D03 Ta3W (Fm-3m, No. 225) / r²SCAN / a-axis length 6.526 Å / mass per unit volume 17.36 g/cm^3 / avg. NN distance rNN 2.826 Å / minimum interatomic distance 2.826 Å
D03 Fe3Ga (Fm-3m, No. 225) / r²SCAN-L / DOS spin polarization near EF -50.09 % / maximum site-projected spin moment 2.473 μB; vs measured: ordered moment = 1.7 μB (for Fe)
orthorhombic TiS3 (Cmcm, No. 63), 2D form, 1-layer slab / r²SCAN+D3(BJ) / energy of cleavage 0.37 J m-2
hexagonal TaPd3 (P6_3/mmc, No. 194), (10-10) face, film 14.2 angstroms in thickness / SevenNet-l3i5 (machine-learned potential) / surface energy γ 1.12 J m-2
Sn2GeSi2 (P-1), As substituting for Ge, 1 in 6 / HSE06 (remark: doubtful: it includes the strain energy of another functional's geometry) / substitutional energy 0.48 eV
tetragonal Mg2IrSi2 (P4/mbm, No. 127), neutral silicon self-interstitial, cell size N_atoms = 40 / HSE12s / electronic density of states near the Fermi level (within about 0.4 eV) 0.144 states/eV per atom
trigonal ordered Ba0.5Sr0.5CuSi (P-3m1, No. 164) / PBEsol / average volume per atom 23.0 Å³/atom
monoclinic ordered ZrSi0.25Ge1.75 (Cm, No. 8) / PBEsol / compression modulus 121 GPa
tetragonal Cs2V5O13 (I4mm, No. 107), neutral vacancy on the oxygen sublattice (site 3 of 4), 40-atom supercell, referenced to the pure elements / PBEsol / E_form 4.39 eV
orthorhombic ordered Cd0.5Zn0.5Se0.5Te0.5 (Pmn2_1, No. 31), zinc-site gallium, 1 of 8 replaced / LDA (remark: doubtful: it includes the strain energy of another functional's geometry) / substitutional energy 0.82 eV
InAlGaBP4 (Pm) / GFN1-xTB (tight binding) / compression modulus 72 GPa
rhombohedral Ti5Ru2C3 (R-3m, No. 166), neutral interstitial boron, cell size N_atoms = 40 / r²SCAN / maximum host-atom displacement 0.238 Å
monoclinic Sn3Se4 (C2/m, No. 12), (110) face, film 11.5 angstroms in thickness / HSE06 / theoretical band-gap energy 0.19 eV
LaFe (R-3m), (11-20) surface, 7.9 Å film / HSE06 (remark: doubtful: it includes the strain energy of another functional's geometry) / surface energy γ 0.86 J m-2
tetragonal Be12Fe (I4/mmm, No. 139), iron-site platinum, 1 of 4 replaced / HISS / electronic density of states near the Fermi level (within about 0.4 eV) 0.112 states/eV per atom
Sr6PdNi (P-31c), neutral Ni-on-Pd antisite, 32-atom cell, from the pure elements / PBEsol / E_form 1.39 eV
monoclinic Cs2PaF7 (C2/c, No. 15), (001) face, film 13.9 angstroms in thickness / HSE06 (remark: doubtful: this method may have relaxed the cell to another structure than the given one) / CBM depth below vacuum 2.40 eV
cubic Ba4Fe3PbO12 (Im-3m, No. 229), barium-site calcium, 1 of 8 replaced / r²SCAN / a-axis length 8.017 Å / mean dopant-site bond length (CN = 12) 2.767 Å / volume change per atom -1.401 %
rhombohedral InSbSe2 (R-3m, No. 166), (11-20) face, film 18.7 angstroms in thickness / r²SCAN+rVV10+SOC (remark: doubtful) / vacuum work function 4.15 eV
monoclinic ordered Sn0.5Ge0.5Se (Cm, No. 8) / HSE06 (remark: doubtful: the k-points may have missed a band edge, or a crossing of bands) / theoretical energy of the lowest unoccupied state relative to the highest occupied state 0.174 eV
RbAgF2 (R-3m), (11-20) surface, 12.3 Å film / PBEsol+D3 / CBM depth below vacuum 2.34 eV
orthorhombic Cd2HgS2Se (Cmc2_1, No. 36) / r²SCAN / theoretical maximum gap around the Fermi energy 0.831 eV / theoretical energy of the lowest unoccupied state relative to the highest occupied state 0.831 eV
SrAsO3 (C2/m) / PBEsol (remark: doubtful) / electron band mass 0.27 m₀
trigonal ordered Hg0.125Zn0.875S0.5Te0.5 (P3m1, No. 156), tellurium-site phosphorus (site 4 of 4), 1 of 12 replaced / r²SCAN / theoretical maximum gap around the Fermi energy 0.227 eV / theoretical energy of the lowest unoccupied state relative to the highest occupied state 0.000 eV
Ca2CoC (I-42d), Sr substituting for Ca, 1 in 12 / HSE06 / electronic density of states near the Fermi level (within about 0.4 eV) 0.503 states/eV per atom
orthorhombic Ni2GaGe2 (Pmmn, No. 59), (100) face, film 4.0 angstroms in thickness / r²SCAN+rVV10 / vacuum work function 4.74 eV
cubic Al4P3N (Pm-3m, No. 221) / HSE06 (remark: doubtful: it includes the strain energy of another functional's geometry) / heat of formation -0.21 eV per atom
tetragonal In6As5Sb (P-4m2, No. 115), indium-site zinc (site 3 of 3), 8.33% Zn-doped / r²SCAN (remark: doubtful) / total spin magnetic moment of the cell 0.478 μB / maximum site-projected spin moment 0.057 μB
tetragonal BaLiCuAs2 (P4/nmm, No. 129) / PBEsol+D3(BJ) / theoretical band-gap energy 0.00 eV
tetragonal YAu2Si2 (I4/mmm, No. 139), silicon-site germanium, 1 of 10 replaced / HSE12 / electronic density of states near the Fermi level (within about 0.4 eV) 0.189 states/eV per atom
hexagonal ordered Cu3In0.5Ga0.5 (P-6m2, No. 187), copper-site lithium (site 1 of 2), 1 of 36 replaced / HSE06 / electronic density of states near the Fermi level (within about 0.4 eV) 0.238 states/eV per atom
orthorhombic RuNiGaAl (Pmmm, No. 47), aluminum-site tin, 1 of 8 replaced / PBEsol / electronic density of states near the Fermi level (within about 0.4 eV) 0.372 states/eV per atom